First-principles data

Ag<sub>3</sub>Sb [Pmmn], (100)-oriented surface, 7.2 Å thick layer; PBE+D3(BJ); density of states N(E) averaged over approximately E<sub>F</sub> ± 0.2 eV 0.358 states/eV per atom
Bi<sub>2</sub>MnTe<sub>4</sub> [R-3m]; PBE+D3(BJ); volume 30.5 Å^3/atom [lab value: volume = 31.69 Å³/atom (diffraction)]
Au<sub>2</sub>Cu [P-3m1], (0001)-oriented surface, 19.8 Å thick layer; SevenNet-0 (machine-learned potential); surface energy per unit area 0.52 J/m^2
ordered WS<sub>0.75</sub>Se<sub>1.25</sub> [P3m1]; PBE+D3(BJ); unit-cell parameter a 3.232 Å; lattice parameter c 25.07 Å
ordered Mg<sub>0.75</sub>Zn<sub>0.25</sub>O [Pm-3m]; PBE0; calculated max. energy gap near E<sub>F</sub> 4.909 eV; calculated E<sub>gap</sub> (HOMO-LUMO) 4.909 eV
ordered W<sub>0.25</sub>Mo<sub>0.75</sub>S<sub>2</sub> [Cm]; DFT-LDA; conduction-band effective mass 0.72 m_e
Zr2WTiSe8 [C2/m]; DFT-LDA (remark: doubtful: it includes the strain energy of another functional's geometry); formation energy from the elements -1.03 eV per atom
ordered PbS<sub>0.5</sub>Se<sub>0.5</sub> [R-3m], (11-20)-oriented surface, 8.5 Å thick layer; DFT-LDA; ionization energy 4.72 eV
Yb2SO [P4/mmm]; revTPSS (remark: 4f levels left out); calculated energy band gap 2.09 eV
Al<sub>3</sub>GaPSb<sub>3</sub> [Cm], (010)-oriented surface, 4.2 Å thick layer; DFT (PBEsol); calculated smallest valence-to-conduction band gap at the same k-point 1.551 eV
B<sub>2</sub>NP [R3m], (11-20)-oriented surface, 4.4 Å thick layer; vdW-DF2; WF 5.61 eV
CuO<sub>2</sub>Sn [P4mm], atomically thin sheet, 3-layer; DFT-LDA (remark: doubtful); WF 4.93 eV
body-centered tetragonal In, (001)-oriented surface, 6.9 Å thick layer; MACE-MPA-0 (machine-learned potential) (remark: doubtful); surface energy per unit area 0.36 J/m^2 [lab value: In (I4/mmm): mean surface energy = 0.63 J/m² (generally measured just below the melting point)]
Al<sub>3</sub>N<sub>8</sub>Ta<sub>3</sub> [Pm], neutral aluminum vacancy (site 3 of 3), 42-atom supercell; vdW-DF; calculated max. energy gap near E<sub>F</sub> 0.921 eV; calculated E<sub>gap</sub> (HOMO-LUMO) 0.000 eV
cubic F<sub>6</sub>K<sub>2</sub>Si, (110)-oriented surface, 8.8 Å thick layer; DFT (PBE); surface energy per unit area 0.18 J/m^2
AlAs<sub>3</sub>In<sub>2</sub> [Imm2], (100)-oriented surface, 8.4 Å thick layer; HSE06 hybrid DFT; calculated energy band gap 1.85 eV